Simulation summary

## SiTe (P-3m1)
optB86b-vdW results
cell volume per atom: 27.9 Å³ per atom

## GaVO4 (Cmcm)
r2SCAN results
cell volume per atom: 11.4 Å³ per atom

## B1 Na1 O2 (R-3c)
r2SCAN results
cell volume per atom: 10.7 Å³ per atom
expt.: volume 11.08 Å³/atom (diffraction)

## Sn3 Te4 (R-3m)
HSE06 results
cell volume per atom: 32.3 Å³ per atom